DFT results

ordered Mg0.25Cd0.125Zn0.625O in R3m, +0.75% biaxial strain in the (0001) plane
functional: SevenNet-0 (machine-learned potential)
volume: 13.0 Å³/atom

BaSrTiNbO6 in F-43m, on the lattice of BaSrHfNbO6
functional: r2SCAN meta-GGA
mean distance to the nearest neighbour: 2.220 Å
mean distance from the Ti site to its 6 nearest neighbours: 2.052 Å

zinc gallium sulfide ZnGa2S4 in I-4, on the lattice of ZnGa2Se4
functional: HSE06@PBE
theoretical smallest direct gap: 2.919 eV

LuAu2In in Fm-3m, -3% biaxial strain in the (001) plane
functional: DFT (PBE)
volume: 20.6 Å³/atom
experiment: unstrained LuAu2In (Fm-3m): volume 19.84 Å³/atom (diffraction)

hafnium tantalum carbide HfTa4C5 in Immm, -0.5% uniaxial strain along [001]
functional: LAK
density of states within about 0.2 eV of the Fermi level: 0.242 states/eV per atom

lanthanum ruthenium aluminum oxide La2RuAlO6 in C2/m
functional: r2SCAN meta-GGA
density of states within about 0.2 eV of the Fermi level: 0.181 states/eV per atom
spin polarisation near the Fermi level: -99.41 %
largest spin moment on one atom: 0.803 μB

zirconium molybdenum telluride ZrMo3Te8 in Pm
functional: rVV10
shortest distance from Mo to its first shell of neighbours: 2.741 Å
longest distance from Mo to its first shell of neighbours: 3.106 Å

vanadium oxide V2O5 in I4/mmm
functional: WC
density of states within about 0.2 eV of the Fermi level: 0.299 states/eV per atom

CaMn2B2O6 in I4/mcm
functional: PBE+U
volume: 12.6 Å³/atom

ordered Ta0.75Nb0.25S2, two-dimensional (2D) nanosheet, +2% biaxial strain in its plane
functional: DFT (PBEsol)
remark: without LO-TO splitting
top optical phonon: 387 cm-1

gallium aluminum antimonide Ga2AlSb3 in I-4m2
functional: HSE06@PBE
theoretical band gap: 0.72 eV

ordered Ge1.5Si1.5N4 in P-6
functional: DFT (PBE)
remark: doubtful: it includes the strain energy of another functional's geometry
energy of formation: -0.48 eV/atom

NiAl2 in Immm, -1.6% biaxial strain in the (001) plane
functional: DFT (PBEsol)
remark: without LO-TO splitting
top optical phonon: 455 cm-1

theta-TaN in P-6m2
functional: r2SCAN meta-GGA
remark: without LO-TO splitting
top optical phonon: 541 cm-1

HgCd2SeTe2 in I-4m2
functional: WC
volume: 31.7 Å³/atom

ordered WSe0.5Te1.5 in P3m1, +1.2% biaxial strain in the (0001) plane
functional: DFT-LDA
theoretical smallest direct gap: 0.865 eV

Nb4VC2N3 in Cm, -2% biaxial strain in the (001) plane
functional: DFT (PBEsol)
volume: 10.1 Å³/atom

WMo3S8 in Imm2
functional: DFT-LDA
remark: without LO-TO splitting
top optical phonon: 474 cm-1

Ga2CS in R3m, +2% uniaxial strain along [0001]
functional: DFT (PBE)
lowest optical phonon at the zone centre (negative if imaginary): 100.4 cm⁻¹

rhodium cobalt arsenide RhCoAs in Pnma, +3.6% uniaxial strain along [010]
functional: r2SCAN meta-GGA
remark: doubtful: it includes the strain energy of another functional's geometry
energy relative to the unstrained cell: 13.91 meV/atom

AlIn3N4 in Pm-3m
functional: DFT-LDA
theoretical band gap: 0.67 eV

europium zinc germanide EuZn2Ge2 in P4/nmm, +1.5% shear strain between [110] and [001]
functional: DFT (PBE)
mean distance to the nearest neighbour: 2.677 Å
shortest distance from Eu to its first shell of neighbours: 3.300 Å
longest distance from Eu to its first shell of neighbours: 3.463 Å

6H-SiC in P63mc
functional: PBE+D3(BJ)
density: 3.239 g/cm³
mean distance to the nearest neighbour: 1.882 Å
lattice constant a: 3.073 Å
lattice constant c: 15.08 Å
shortest distance from Si to another atom: 1.881 Å
experiment: density 3.22 g/cm³ (6H, ceramic, commercial pressure-densified, proprietary additives), a = 3.081, c = 15.117 Å (6H)

cadmium mercury telluride CdHg2Te3 in C2
functional: PBE+D3(BJ)
remark: doubtful
mean electron mass: 0.34 m_e